Calculated properties

| formula | space group | case | functional | calculated bandgap [eV] | experiment |
|---|---|---|---|---|---|
| HfRuTi2N2 | Pm | - | optB88-vdW | 0.0 | - |
| wurtzite Si0.5Ge0.5 | P6_3mc | +3.6% shear, axes [11-20] and [0001] | GFN1-xTB (tight binding) | 0.4 | Si0.5Ge0.5 (alloy, amorphous): optical gap 1.43 eV (film, hydrogenated a-Si,Ge:H, about 50 at.% Ge, magnetron sputtered, Tauc plot) |
| ordered W0.75Mo0.25STe | P3m1 | biaxially strained by -1% in the (0001) plane | rVV10 | 0.0 | - |
| Hf3PbO8 | Immm | biaxially strained by -1% in the (001) plane | rev-vdW-DF2 | 1.3 | - |
| RbGeSbBr6 | P312 | - | HSE06 hybrid DFT | 3.4 | - |
| α-SnS | Pnma | -2.25% biaxial strain in the (001) plane, other dimensions held | HSE06 hybrid DFT | 1.0 | unstrained SnS (orthorhombic (GeS-type, Pnma)): band gap 1.09 eV (single crystal, 300 K, optical absorption) |
| zinc-blende mercury(II) telluride | - | biaxially strained by +1.2% in the (001) plane | WC | 0.0 | unstrained HgTe (F-43m): band gap 0.0 eV (300 K) |
| Ta2Al3Pb | Fmmm | - | OFR2 | 0.0 | - |
| YScB4 | Pmma | 2/2 SL | HSE06 hybrid DFT | 0.0 | - |
| LiIBr2 | R-3m | - | DD-RSH-CAM | 2.5 | - |
| CuGePTe | R3m | - | v2-sregTM | 0.0 | - |
| Ir3Rh | Pm-3m | - | r2SCAN meta-GGA | 0.0 | - |
| Ti3Rh | Pm-3n | same cell size and shape as Ti3Au | vdW-DF-C09 | 0.0 | - |
| K2Na2OSe | P4mm | biaxially strained by -1.6% in the (100) plane | mBEEF | 2.7 | - |
| ordered In0.8Al0.2Sb | I-4m2 | - | GW (G0W0@r²SCAN) | 0.7 | - |
| zinc-blende AlP | F-43m | +3.6% uniaxial strain along [111], other dimensions held | HSE06 hybrid DFT | 2.3 | unstrained AlP (F-43m): band gap 2.45 eV (300 K, indirect) |